Simulation summary

compound & symmetry & observed & method & remark & result \\
\hline
D019 LaAl₃ & - & formation enthalpy -176 kJ/mol (powder, direct calorimetry) & RPBE & - & E_f -0.45 eV atom⁻¹ \\
BaMnO₃ & P6₃mc, no. 186 & highest zone-centre phonon 663 cm⁻¹ (polycrystal, 300 K, infrared reflectivity) & RPBE & without LO-TO splitting & top zone-centre optical mode 630 1/cm \\